r2SCAN run on cubic RaSrCaFeO6 (F-43m) finished: mean atomic volume = 13.8 Å³/atom
r²SCAN+D3(BJ) run on trigonal Mo3Se4Te2 (P3m1), pressurized to 2 GPa finished: mean atomic volume = 21.7 Å³/atom
MACE-MPA-0 (machine-learned potential) run on rhombohedral Mg2HfGeO6 (R3), 23% unlike-species pairs, R3 ordering finished: mean atomic volume = 11.0 Å³/atom
PBEsol run on monoclinic MgZrSi2O7 (C2) finished: mean atomic volume = 11.5 Å³/atom
MS-PBEl run on 3C-Ag, (111) biaxial strain, ε = -1.5% (remark: doubtful: the k-mesh, or the interpolation on it, may be too coarse) finished: mean atomic volume = 16.9 Å³/atom [experiment: unstrained Ag (Fm-3m): volume = 17.06 Å³/atom (diffraction)]
r2SCAN run on hexagonal HfNiGa (P-62m) finished: mean atomic volume = 15.1 Å³/atom
r2SCAN run on tetragonal Ti2Ir3Ni2Al3 (P4mm) finished: mean atomic volume = 13.4 Å³/atom
PET-OMAD-S (machine-learned potential) run on triclinic As9Se4S2 (P-1) finished: mean atomic volume = 21.4 Å³/atom
PBEsol run on LiAl2TaO6 (R-3) finished: mean atomic volume = 10.2 Å³/atom
rev-vdW-DF2 run on monoclinic PtSnSe3 (C2/m) finished: mean atomic volume = 26.8 Å³/atom
HSE06+D3 run on orthorhombic C2H6Cl5SeTa (Cmc21) finished: mean atomic volume = 18.1 Å³/atom
r2SCAN run on tetragonal Co4CdIn3 (P4/mmm) finished: mean atomic volume = 14.6 Å³/atom